Simulation summary

NbMo(111) (space group Fd-3m), d<sub>slab</sub> = 11.1 Å
functional: HSE
remark: doubtful: it includes the strain energy of another functional's geometry
surface energy: 3.06 J/m²

CsRb<sub>2</sub>Ag<sub>3</sub>As<sub>2</sub> (space group R-3m)
functional: WC
alloy formation enthalpy from the R-3m parent compounds Cs<sub>3</sub>Ag<sub>3</sub>As<sub>2</sub> and Rb<sub>3</sub>Ag<sub>3</sub>As<sub>2</sub>: -13.68 meV atom⁻¹

Ta<sub>2</sub>Te<sub>5</sub>Se<sub>3</sub> (space group Pm)
functional: r²SCAN
mean interatomic distance between tellurium and its 5 nearest neighbouring atoms: 3.006 Å
mean interatomic distance between selenium and its 5 nearest neighbouring atoms: 2.897 Å

ZrTiSiGe(010) (space group Pm), d<sub>slab</sub> = 16.6 Å
functional: DFT-LDA
electronic density of states near the Fermi level (within about 0.2 eV): 0.508 states/eV per atom

NbWGeSi<sub>3</sub> (space group P4mm)
functional: r²SCAN
electronic density of states near the Fermi level (within about 0.4 eV): 0.234 states/eV per atom

Hf2Zr2S3Se5 (space group P1)
functional: HSE06+D3(BJ)
computed largest spacing between adjacent energy levels near the Fermi level: 0.793 eV
computed occupied-unoccupied gap: 0.793 eV

Cd<sub>2</sub>GeAs<sub>4</sub> (space group Pnma), substitutional aluminum on the germanium site, 1 of 4 replaced
functional: r²SCAN
cell parameter a: 7.247 Å
unit cell dimension b: 7.501 Å
unit-cell parameter c: 12.75 Å
average distance from the dopant site to its 4 nearest neighbors: 2.460 Å
relative change in volume per atom: -0.222 %

orthorhombic yttrium nickelate
functional: GGA-PBEsol
electronic density of states near the Fermi level (within about 0.4 eV): 0.308 states/eV per atom
DOS spin polarization near E<sub>F</sub>: -4.02 %
maximum site-projected spin moment: 0.589 μ_B
observed: YNiO3 (monoclinic distorted perovskite, insulating state, P21/c): ordered moment = 1.4 μB (powder, for Ni)

ScSnTe(101) (space group P4/nmm), d<sub>slab</sub> = 11.1 Å
functional: HSE
remark: doubtful
electron work function: 4.70 eV

SrLa3Au4 (space group P4/mmm), neutral Sr-on-La antisite (site 2 of 3), 32-atom cell, from the pure elements
functional: r²SCAN+SOC
remark: doubtful: it includes the strain energy of another functional's geometry
energy of formation: 0.06 eV

LaAuS<sub>2</sub> (space group Pmma)
functional: PET-MAD-S 1.6 (machine-learned potential)
Hill-averaged shear modulus G<sub>H</sub>: 26.95 GPa
Hill Young's modulus E<sub>H</sub>: 68.86 GPa
Hill-averaged Poisson ratio: 0.278
longitudinal wave velocity of the polycrystalline aggregate: 3.652 km s⁻¹
v<sub>t</sub> (polycrystal): 2.026 km s⁻¹
θ<sub>D</sub>^el: 228.9 K

Zr<sub>5</sub>GeSb<sub>3</sub> (space group P6<sub>3</sub>/mcm), substitutional aluminum on the germanium site, 1 of 4 replaced
functional: optPBE-vdW
electronic density of states near the Fermi level (within about 0.4 eV): 0.481 states/eV per atom